Calculated properties

| Compound | Space group | Case | Method | Remark | Result | expt. |
|---|---|---|---|---|---|---|
| tetragonal Al4NiPt2Co | I4mm | (001) in-plane biaxial strain of -1% | PBEsol | - | lattice parameter a 3.991 Å; unit cell dimension c 13.05 Å; theoretical density 9.836 g/cm^3; nearest-neighbor distance averaged over all atoms 2.511 Å; min. Al–1NN distance 2.485 Å; maximum distance from Al to its first-shell neighbors 3.291 Å | - |
| rhombohedral Zn2RbBO3Br2 | R32 | - | AM05 | - | formation energy per atom -1.79 eV per atom | - |
| monoclinic AlGa2TlP4 | Pm | - | PET-OMat-S (machine-learned potential) | - | formation energy per atom -0.28 eV per atom | - |
| TaC | P63/mmc | - | optB86b-vdW | - | lowest optical phonon frequency at Γ (imaginary shown as negative) 172.3 1/cm | - |
| rock-salt ZrN | - | - | RPBE | without LO-TO splitting | top zone-centre optical mode 466 1/cm | - |
| monoclinic NbYO4 | P21/c | uniaxially strained by +2.4% along [001] | PBE0@PBE | - | calculated lowest direct bandgap 4.649 eV | unstrained NbYO4 (monoclinic fergusonite, C2/c): band gap = 4.55 eV (powder, UV-vis diffuse reflectance) |
| Co2RuO4 | Imma | - | r2SCAN | - | total magnetic moment per atom 0.37 μB/atom | - |
| monoclinic Sn2GeSiO8 | Pm | - | HSE06@PBE | - | calculated lowest direct bandgap 2.941 eV | - |
| rhombohedral CoFe2 | R32 | (0001) in-plane biaxial strain of -1.5% | PBEsol | - | perpendicular strain ε⊥ along the (0001) normal 0.806 % | - |
| triclinic FeBe3RbF9 | P1 | - | PBE+U | - | V/N 14.3 Å³ per atom | - |
| orthorhombic ZnSb | - | uniaxially strained by -2% along [100] | MACE-MPA-0+D3(BJ) (machine-learned potential) | - | lowest optical phonon frequency at Γ (imaginary shown as negative) 33.87 1/cm | - |
| rhombohedral Ga2In2PAs3 | R3m | - | B3LYP | - | calculated lowest direct bandgap 0.836 eV | - |
| rhombohedral V4TaHf | R-3m | (11-20) in-plane biaxial strain of -1.5% | PBE | - | energy relative to the unstrained structure 1.977 meV/atom; mean in-plane stress (negative in compression) -1.622 GPa | - |
| CoCuSn2 | Pnnm | - | WC | - | formation energy per atom 0.02 eV per atom | - |
| monoclinic PtIrGeSi | Pm | - | PBEsol | - | near-Fermi-level density of states (DOS, window half-width ≈ 0.2 eV) 0.160 states/eV per atom | - |
| monoclinic SnSSe | C2/m | uniaxially strained by +1% along [010] | GW (G0W0@PBEsol) | - | calculated band gap Eg 1.12 eV | SnSSe (alloy, P-3m1): band gap = 1.59 eV (nanostructure, diffuse reflectance) |
| orthorhombic HfTeO4 | Cmmm | - | mBJ | doubtful | effective mass of electrons 0.54 mₑ | - |
| tetragonal CoLa2O4 | I4/mmm | - | CHGNet 0.3.0 (machine-learned potential) | without LO-TO splitting | top zone-centre optical mode 408 1/cm | - |
| orthorhombic Al3LuLa2O9 | Cmmm | - | r2SCAN | - | hole effective mass mh* harmonically averaged over directions 0.880 mₑ | - |
| rock-salt ZnS | Fm-3m | - | LDA | - | V/N 15.3 Å³ per atom | ZnS (10-layer polytype, P63mc): volume = 19.76 Å³/atom (diffraction) |
| rhombohedral CsGeBr3 | - | at the lattice parameters of CsGeCl3 | PBE+D3 | doubtful: the gap is so narrow that the bands may be inverted | effective mass of electrons 0.06 mₑ | - |
| monoclinic TiLi4CO6 | C2 | (001) in-plane biaxial strain of -2% | PBEsol | - | V/N 9.8 Å³ per atom | - |
| In2O3 | R-3 | - | SevenNet-0 (machine-learned potential) | - | V/N 14.1 Å³ per atom | In2O3 (R-3c): volume = 12.61 Å³/atom (diffraction) |
| monoclinic GeSi2O6 | C2 | uniaxially strained by +1.6% along [001] | PBEsol | doubtful | hole effective mass mh* harmonically averaged over directions 3.636 mₑ | - |